First-principles data

According to r2SCAN meta-GGA, VNiSb (P63/mmc) has an average volume per atom of 15.2 Å3/atom. At the r2SCAN+rVV10 level, MnAg6O2 (P-3m1) shows an average volume per atom of 14.7 Å3/atom. According to r2SCAN meta-GGA, LiNbO3-type FeInO3 has an average volume per atom of 11.3 Å3/atom. As measured, FeInO3 (P63/mmc) has a volume of 11.67 Å³/atom (296 K, diffraction). According to r2SCAN+U, Cr2Mo4O9 (Pbcn, #60) has an average volume per atom of 10.9 Å3/atom. At the r2SCAN meta-GGA level, CaNiAu5As3 (Pm, #6) shows an average volume per atom of 18.9 Å3/atom. At the r2SCAN+rVV10 level, MgSnO (Pmmm, #47) shows an average volume per atom of 15.1 Å3/atom. At the r2SCAN meta-GGA level, Ba3NiO5 (I4/mcm, #140) shows an average volume per atom of 17.0 Å3/atom. According to r2SCAN+U, Cu4Mn3FeIn8O20 (P-6m2) has an average volume per atom of 12.7 Å3/atom.